Computed values

NiAs-type PV by PBEsol → V/N 13.0 Å^3/atom; vs expt.: volume = 13.62 Å³/atom (diffraction)
Bi2GeI2 (R-3m, rhombohedral) by PBE+D3(BJ) → V/N 33.5 Å^3/atom